DFT results

At the SevenNet-0 (machine-learned potential) level, BaCd2P2 (P-3m1, trigonal) shows a volume of 26 Å3/atom. According to rigid-ion Morse (force field), lithium orthogermanate (Cmcm, orthorhombic) has a volume of 10 Å3/atom. When it is measured, the volume is 9.60 Å³/atom (diffraction). At the Tersoff (force field) level, CSi3 (R3m, rhombohedral) shows a volume of 14 Å3/atom. According to PBEsol, As2BiHf3Ru3 (P3, trigonal) has an electronic density of states near the Fermi level (within about 0.4 eV) of 0.508 states/eV per atom. According to PBE0@PBE, the AlB2GaN4(010) surface (Cm, monoclinic) (film thickness 7.1 Å) has a calculated smallest valence-to-conduction band gap at the same k-point of 4.116 eV. At the PBEsol level, Al2In2KNa3 (P-4m2, tetragonal) shows an E_form of 0.0 eV per atom. According to PBEsol, Ba2YRuO6 (Fm-3m) (remark: doubtful: the moment doesn't fit the electron count, so bands are partly filled on this k-mesh) has a largest atomic spin magnetic moment of 1.814 Bohr magnetons. In experiments on it, the ordered moment is 2.2 μB (B-site ordered cubic double perovskite, powder, for Ru, neutron diffraction). According to r²SCAN, the C3N3NbTa5(010) surface (Amm2, orthorhombic) (film thickness 4.5 Å) has an electronic density of states near the Fermi level (within about 0.2 eV) of 0.972 states/eV per atom. At the PBE level, a neutral Si-site vacancy in low cristobalite (silica) (calculated in a cell of 24 atoms) shows an average outward breathing displacement of the defect's nearest neighbours of -0.175 Å and a largest atomic shift in the host crystal of 0.500 Å. According to r²SCAN, a neutral Ru vacancy in hcp Ru (P63/mmc) (36-atom cell) has an electronic density of states near the Fermi level (within about 0.4 eV) of 0.817 states/eV per atom. According to PBE, Sn substituting for Zn in PdZnAl4 (I422) (1 in 4) has an a-axis length of 6.254 Å, a lattice constant c of 5.170 Å, a mean distance between the dopant and its 10 nearest neighbours of 2.802 Å and a change in average atomic volume of 3.518 %. At the MACE-MPA-0 (machine-learned potential) level, a neutral Cu interstitial in Ba2HfO4 (I4/mmm) (35-atom cell, from the pure elements) shows an energy of formation of 3.0 eV. At the PBEsol level, the wurtzite cadmium telluride(10-10) surface (P6_3mc, hexagonal) (film thickness 11.9 Å) shows a γ_surf of 0.2 J/m2. At the SCAN level, SSeZn2 (P-4m2, tetragonal) (ε_biaxial = +3%, strain plane (001)) shows a calculated widest band gap in the vicinity of the Fermi level of 1.776 eV and a calculated highest occupied to lowest unoccupied eigenvalue gap of 1.776 eV. According to MACE-MPA-0+D3(BJ) (machine-learned potential), a neutral Ga-site vacancy (next to 4 As) in As3Ga5N2 (Cm, monoclinic) (30-atom supercell, referenced to the pure elements) has an energy of formation of 1.6 eV. At the WC level, Ni substituting for Al in VMn2Al (Fm-3m) (25% Ni) (remark: doubtful) shows an electronic density of states near the Fermi level (within about 0.4 eV) of 0.931 states/eV per atom, a spin polarisation near the Fermi level of -25.89 %, a total spin moment per cell of 12.79 Bohr magnetons and a largest atomic spin magnetic moment of 2.256 Bohr magnetons. According to PBEsol, a nanosheet of P2Te4Ti3Zr has an E_form of -1.0 eV per atom. According to PBE, GeSi3 (P2/m) has a d_min (non-H atoms only) of 2.358 Å. At the r²SCAN level, the (001) surface of AgCuSn (I4/mmm) (12.8 Å film) shows a work function of 4.4 eV. According to HSE06@PBE, a neutral Ge-on-Si antisite defect (site 1 of 2) in GeN8Si5 (I-4, tetragonal) (calculated in a cell of 28 atoms) has a calculated widest band gap in the vicinity of the Fermi level of 5.161 eV and a calculated highest occupied to lowest unoccupied eigenvalue gap of 5.161 eV. According to PBEsol, the (001) surface of HgSb4 (P21/c) (19.1 Å film) (remark: doubtful: it includes the strain energy of another functional's geometry) has a γ_surf of 0.5 J/m2. According to r2SCAN+D3(BJ), a neutral Be-site vacancy in beryllium bromide (Ibam, orthorhombic) (Be-rich limit, 30-atom supercell) has an energy of formation of 5.1 eV. According to optB88-vdW, cubic zirconium nitride (remark: doubtful: it includes the strain energy of another functional's geometry) has an E_form of -2.0 eV per atom. As measured, it has a formation enthalpy of -367.8 kJ/mol (powder, combustion calorimetry). At the PBE level, the orthorhombic nickel germanide(010) surface (Pnma, orthorhombic) (film thickness 6.9 Å) (remark: doubtful: it includes the strain energy of another functional's geometry) shows a γ_surf of 1.4 J/m2. According to r²SCAN, silver bifluoride (R-3m, rhombohedral) (remark: doubtful: it includes the strain energy of another functional's geometry) has an E_form of -1.4 eV per atom. According to r2SCAN+rVV10, Ge on the P site in marcasite ruthenium diphosphide (12.5% Ge substitution) has a calculated highest occupied to lowest unoccupied eigenvalue gap of 0.000 eV. According to PET-OMAD-S (machine-learned potential), Cd6S2Se3Te (Cm, monoclinic) has an arithmetic mean of the Voigt and Reuss shear moduli of 14.85 GPa, an aggregate Young's modulus Y (VRH) of 40.69 GPa, a frequency of the highest optical mode at Γ in the computed cell of 272.4 1/cm and an energy relative to the composition-weighted average of Cd2SeTe and Cd2SeS in their R3m forms of -0.490 meV per atom. According to LDA, ZnCr2Se4 (Fd-3m) (remark: doubtful: the moment doesn't fit the electron count, so bands are partly filled on this k-mesh) has a largest atomic spin magnetic moment of 3.289 Bohr magnetons. When it is measured, the ordered moment is 3 μB (for Cr, 4.2 K). At the PBE level, vanadium on the Mo site (site 1 of 3) in B6Mo5 (Cmmm, orthorhombic) (20% V substitution) shows an electronic density of states near the Fermi level (within about 0.4 eV) of 0.427 states/eV per atom. According to r²SCAN, Bi substituting for Pb in CdPbSTe (R3m) (1 in 7) has an a-axis length of 4.263 Å, a lattice constant c of 20.77 Å, a mean distance between the dopant and its 6 nearest neighbours of 3.054 Å and a change in average atomic volume of 0.298 %. At the PBE level, Cd2STe2Zn (Cm, monoclinic) shows a min. internuclear distance of 2.349 Å. According to vdW-DF-cx, Mg substituting for Cu in CuCd2GaS4 (I-42m) (1 in 5) has a calculated widest band gap in the vicinity of the Fermi level of 0.765 eV and a calculated highest occupied to lowest unoccupied eigenvalue gap of 0.000 eV.